First-principles data

When InGa5P5Sb (space group P3m1) is calculated with PBEsol, the lowest optical phonon frequency at Γ (imaginary shown as negative) is 34.90 cm^-1.
We ran PET-OMAD-S+D3(BJ) (machine-learned potential) on InSb3STe2Se3 (space group Cm) and found that its ΔE_f is -0.28 eV atom⁻¹.
When monoclinic YInSc₂Al₂N₆ (space group #8) is calculated with MACE-MPA-0 (machine-learned potential), the aggregate shear-wave velocity V_S is 4.463 km s⁻¹ and the Debye temperature (elastic) is 657.3 K.
We ran N12-SX on tetragonal Na₂ScCl₅ (space group #123) and found that its calculated E_g (direct) is 4.748 eV.
We ran PBEsol on double perovskite Ba2ScNbO6 (space group Fm-3m) (at 16 GPa) (remark: doubtful: two programs disagree under PBEsol) and found that its average lattice thermal conductivity at 300 K is 7.572 W/(m·K) and its average lattice thermal conductivity of the isotopically pure crystal at 300 K is 7.592 W/(m·K).
We ran r²SCAN on NbWMo2Si8 (space group Pmmm) and found that its electron-phonon resistivity at 300 K is 25.3 micro-ohm cm.
We ran LDA on tetragonal MgCd₄Te₅ (space group #119) and found that its average volume per atom is 33.0 Å³/atom.
We ran HSE06 on antifluorite disodium selenide (space group #225) and found that its calculated VBM–CBM gap is 3.04 eV.
We ran r²SCAN on tetragonal CaMg₂Pt₂ (space group #139) and found that its ρ_0 × λ (∥ c) is 8.798 10⁻¹⁶ Ω m².
When tetragonal Ag₂MnGeS₄ (space group #82) is calculated with LDA, the max. atomic spin moment m_s is 3.981 μB.
We ran PET-OMat-S (machine-learned potential) on Sc4InAl (space group P-6m2) (remark: without LO-TO splitting) and found that its highest phonon wavenumber at q = 0 (without LO–TO splitting) is 271 cm^-1.
When orthorhombic W₂IrNi (space group #25) (+3% strain applied along the [100] axis) is calculated with HSE06 (remark: doubtful), the strain energy per atom is 17.24 meV/atom.
Measurements on unstrained SiS2 (I-42d) find a volume of 21.34 Å³/atom (diffraction). We ran MACE-MPA-0 (machine-learned potential) on tetragonal silicon(IV) sulfide (+0.8% (100) biaxial strain) and found that its average volume per atom is 23.5 Å³/atom.
We ran HSE06 on tetragonal TaCu₂Al (space group #123) (in the unit cell of TaRh₂Al) (remark: doubtful) and found that its average Fermi velocity is 7.345 10⁵ m/s.
In the lab, MgZnO2 (alloy, P63mc) shows a band gap of 4.5 eV (film). We ran HSE06@PBE on rhombohedral MgZnO₂ (space group #160) (+2% (0001) biaxial strain) and found that its calculated VBM–CBM gap is 3.38 eV.
When monoclinic BeCdHgS₃ (space group #8) is calculated with HSE06, the calculated VBM–CBM gap is 2.07 eV.
We ran mTASK on monoclinic Na₂Ga₂SSe₃ (space group #5) and found that its calculated E_g (direct) is 4.065 eV.
When In3AlPSb3 (space group P3m1) (on the lattice of In3AlPAs3) is calculated with r²SCAN, the average nearest-neighbor distance is 2.556 Å and the mean distance between the antimony site and the 4 closest atoms is 2.633 Å.
We ran r²SCAN on Hg3STe2 (space group C2) and found that its electron band mass is 0.34 m0.
When tetragonal YCuPb₅ (space group #123) is calculated with PET-OMat-S (machine-learned potential), the C44 is 2.93 GPa and the Voigt-Reuss-Hill Poisson ratio ν_VRH is 0.444.
When Ba2Sc2Ag2SeS5 (space group Cm) is calculated with r²SCAN+SOC, the directionally averaged hole effective mass (harmonic mean) is 0.557 m0.
When LiSrCuCl5F (space group P1) is calculated with PBEsol, the ΔE_f is -1.59 eV atom⁻¹.
When cubic Cs₂NaAsBr₆ (space group #225) (in the unit cell of Cs₂NaInBr₆) is calculated with HSE06, the calculated E_g (direct) is 3.432 eV.
When Zr2MgIn (space group Pmmm) is calculated with HSE06, the average volume per atom is 21.8 Å³/atom.
When orthorhombic Na₂LiTlI₄ (space group #65) (-0.5% (010) biaxial strain) is calculated with PBEsol, the static dielectric constant ε_0 is 12.5.
We ran MACE-MPA-0 (machine-learned potential) on cubic ZrFeCo₄ (space group #216) and found that its compression modulus is 193 GPa.
When L21 VCo₂Al is calculated with r²SCAN, the average volume per atom is 11.7 Å³/atom.
We ran vdW-DF-cx on Mg2CdZn2Te5 (space group R3m) and found that its calculated VBM–CBM gap is 1.10 eV.
We ran PET-OMAD-S (machine-learned potential) on Al3As2Sb (space group I-4m2) (at 4 GPa) and found that its average volume per atom is 23.5 Å³/atom.
When orthorhombic ZnSnPAs (space group #24) is calculated with HISS, the directionally averaged hole effective mass (harmonic mean) is 0.174 m0.
We ran r²SCAN on monoclinic Ta₂HfSnSe₈ (space group #12) (remark: doubtful: it includes the strain energy of another functional's geometry) and found that its ΔE_f is -0.91 eV atom⁻¹.
When rhombohedral cadmium monosulfide (CdS) (space group #160) is calculated with PBEsol, the lowest optical phonon frequency at Γ (imaginary shown as negative) is 25.77 cm^-1.